First-principles data

compound, symmetry, theory, atomic volume [A^3/atom], measured
CsVF₄, P4/mmm, HSE06, 17.3, -
CeZr₄N₅, R3̄m, r²SCAN, 12.7, -
Pd₂As, P6̄2m, r2SCAN+rVV10, 15.4, Pd2As (Cmc21): volume = 14.98 Å³/atom (diffraction)
Ba₂AsP₅, Cm, r2SCAN+rVV10, 24.8, -
Tm4BeS7, P63, HSE06, 22.8, -
Zr₆CuPb, Fm3̄m, r²SCAN, 21.4, -
Cs₃SrTlSn₃, P2₁/m, r²SCAN, 46.8, -
Re₃Os, Pm3̄m, PBE, 14.8, -
ZnMn₄O₅, I4̄, PBE+U, 13.6, -
Tl₂SnSe₂, P3̄m1, r2SCAN+rVV10, 29.9, -
FeNi₂Pt, P4/mmm, r²SCAN, 12.3, -
Ti₄SnB₄S, P6̄m2, r²SCAN, 11.8, -
Y₂CoAu, Fm3̄m, PBE, 21.4, -
ReSi, Pm3̄m, PBE, 13.3, ReSi (P213): volume = 13.61 Å³/atom (diffraction)
Hf2VO6, Fdd2, PBE, 13.3, -
PaF₅, I4/m, r2SCAN+rVV10, 15.0, -
Mn2Ru, Pnma, r²SCAN, 13.7, -
Cs₂LiBi, Cmcm, r2SCAN+rVV10, 44.6, -
scacchite (MnCl₂), R3̄m, r2SCAN+U, 24.2, -
Fe2TiO5, C2/c, r2SCAN+U, 10.5, volume = 10.43 Å³/atom (diffraction)
Th2Pt5In4, I4/mmm, r²SCAN, 21.8, -
Na2PdO2, Immm, r2SCAN+rVV10, 13.3, -
Ag₂HgBr₄, Cmmm, r2SCAN+rVV10, 26.6, -
Rb₂AuI, P6̄m2, PBE, 61.1, -
YMgB₆, Cmmm, r²SCAN, 10.4, -
ReRuP, P-62m, r²SCAN, 13.2, -
Eu₂Zn₂S₃F₂, I4̄m2, PBE, 19.2, -
K₂Ge₄Se₉, P1, r²SCAN, 29.0, -
RbLa₂AgSe₄, R3̄m, r2SCAN+rVV10, 29.5, -
K₂IrBrF₅, Cmcm, r²SCAN, 19.1, -
SrI₂, Pnma, r2SCAN+rVV10, 45.9, volume = 42.38 Å³/atom (diffraction)
Tl₂O, P4̄m2, rev-vdW-DF2, 25.8, Tl2O (R-3m): volume = 22.51 Å³/atom (diffraction)